DFT results

According to DFT-PBEsol, InGa2PSb2 in I-4m2 has a mean atomic volume of 27 Å^3/atom. According to DFT-PBE, hcp silver in P6_3/mmc ((0001) in-plane biaxial strain of -1.2%) has a mean atomic volume of 18 Å^3/atom. In the lab, unstrained Ag (P63/mmc) shows a volume of 17.81 Å³/atom (diffraction).